{"formula": "Ba4Ag", "sg": "P4/nbm", "xc": "DFT (r2SCAN)", "magnetic moment per atom [μB per atom]": 0.00}
{"formula": "Zr5GaSn3", "sg": "P63/mcm", "measured": "volume 21.21 Å³/atom (diffraction)", "xc": "DFT (r2SCAN)", "V/N [Å3/atom]": 21.4}
{"formula": "HgCd4O5", "sg": "I4/m", "case": "(310) surface", "xc": "DFT (r2SCAN)", "E_surf [J/m2]": 0.62}
{"formula": "SrZrGeO5", "sg": "C2/c", "xc": "hybrid DFT (HSE06)", "ΔH_f [eV/atom]": -2.85}